Computed values

We ran DFT (PBE) on WMo₃ZrHf (R3m, #160) and found that its calculated Eg is 0.00 eV. When Fe₉ThGd₂ (R3m, #160) is calculated with DFT (PBEsol), the E_f is -0.02 eV per atom. When a (111) film of Mg2Si (about 15 Å thick, with Ca for the outermost Mg) is calculated with DFT (PBEsol), the ionization potential is 1.88 eV. When orthorhombic tungsten hemicarbide is calculated with DFT (LDA), the mean density of states in a window of roughly ±0.4 eV centred on EF is 0.472 states/eV per atom. When P substituting for Te (next to 2 Bi and 1 Sb) in a sheet of BiSbSTe2 (25% P) is calculated with revPBE (remark: doubtful), the vacuum work function is 4.28 eV. We ran DFT (PBEsol) on Ga₃InSb₄ (P-43m, #215) and found that its mass density is 5.616 g cm⁻³, its ⟨dNN⟩ is 2.677 Å, its a-axis lattice constant is 6.213 Å, its average distance between In and its 4 nearest neighbours is 2.775 Å and its average distance between Ga and its 4 nearest neighbours is 2.663 Å. When a tetragonal diplatinum silicide(100) slab (9.8 Å thick film) is calculated with DFT (PBEsol), the surface energy σ is 1.83 J m-2. When RuAs₄ (P2₁/c, #14) is calculated with DFT (r2SCAN), the a-axis lattice constant is 5.050 Å, the b-axis lattice constant is 5.048 Å, the unit cell dimension c is 7.514 Å, the mass density is 7.051 g cm⁻³, the ⟨dNN⟩ is 2.425 Å and the ∠(a, c) of the conventional cell is 99.77 °. In experiments on WSi2 (I4/mmm), the work function is 4.7 eV (300 K). When a β-tungsten silicide(11-20) slab (5.3 Å thick film) is calculated with DFT (PBEsol), the vacuum work function is 4.70 eV. We ran DFT (PBEsol) on Sn₂SiGe₃ (P3m1, #156) and found that its calculated Eg is 0.00 eV. In the lab, GaInP2 (alloy, F-43m) shows a band gap of 1.9 eV (295 K). We ran PW91 on GaInP₂ (Cm, #8) and found that its calculated Eg is 0.87 eV. When barium calcium tungsten oxide (I4/m, #87) is calculated with DFT (PBEsol), the Hill-averaged shear modulus GH is 43.73 GPa, the polycrystalline Young's modulus (Hill) is 117.3 GPa, the C11 is 199.2 GPa, the C12 is 84.58 GPa, the C13 is 75.85 GPa and the C33 is 239.0 GPa. When Nb₂CaBaO₆ (P4mm, #99) is calculated with DFT (PBE), the a-axis lattice constant is 5.791 Å, the unit cell dimension c is 4.075 Å, the mass density is 5.580 g cm⁻³, the ⟨dNN⟩ is 2.167 Å and the average distance between Ba and its 12 nearest neighbours is 2.908 Å. As measured, CaSe (Fm-3m) has an electron affinity of 2.32 eV (temperature dependence of conductivity and thermionic emission). When a rock salt calcium monoselenide(001) slab (Fm-3m, #225) (14.9 Å thick film) is calculated with HSE06@PBE, the EA is 2.07 eV. We ran r2SCAN+SOC on a Nb₂TiN₃(010) slab (Cmcm, #63) (7.6 Å thick film) and found that its mean density of states in a window of roughly ±0.2 eV centred on EF is 0.442 states/eV per atom. When bulk MgSiN2 (wurtzite-type superstructure, orthorhombic, Pna21) is measured, the band gap is 5.6 eV (powder, X-ray absorption and emission spectroscopy). When an orthorhombic magnesium silicon nitride(100) slab (Pna2₁, #33) (13.2 Å thick film) is calculated with PBE+D3, the calculated Eg is 2.27 eV. When Ca4Te3Se (Pm-3m) is calculated with DFT (LDA), the harmonic mean of the directional hole effective masses is 0.291 m0, the Hill-averaged shear modulus GH is 30.93 GPa, the polycrystalline Young's modulus (Hill) is 76.08 GPa, the frequency of the highest optical mode at Γ in the computed cell is 203.0 cm-1, the energy of mixing ΔE_mix (reference states: CaTe and CaSe, both in space group Fm-3m) is 33.82 meV per atom and the Poisson's ratio νH in the Hill approximation is 0.230. We ran HSE03 on the (0001) surface of hexagonal-diamond Ge (P63/mmc) (6.6 Å film, hydrogen-capped) and found that its ionization potential is 4.71 eV. When Cl substituting for S (next to 2 Mo and 1 Re) in MoReS2Te2 (Imm2) (1 in 8) is calculated with DFT (PBEsol) (remark: doubtful), the mean density of states in a window of roughly ±0.4 eV centred on EF is 0.338 states/eV per atom. When B₂NP (R3m, #160) is calculated with DFT (r2SCAN), the volume per atom is 8.8 Å3/atom. We ran HSE06@PBE on the (110) surface of BaSrF2Cl2 (Imma) (6.5 Å film) and found that its calculated lowest direct band-gap energy E_dir is 6.281 eV. We ran GLLB-SC on 2H-MoTe2 (P63/mmc) and found that its average electron effective mass is 0.49 m0. When a CaSrTe₂(110) slab (P4/mmm, #123) (12.9 Å thick film) is calculated with DFT (LDA), the EA is 3.07 eV. Experimentally, Mo0.25W0.75S2 (alloy, P63/mmc) has an optical gap of 1.9 eV (1 layer, reflectance contrast at room temperature). We ran HSE06@PBE on MoW₃S₈ (P-6m2, #187) and found that its calculated largest energy gap near the Fermi level is 1.343 eV and its calculated HOMO-LUMO energy gap ΔEHL is 1.343 eV.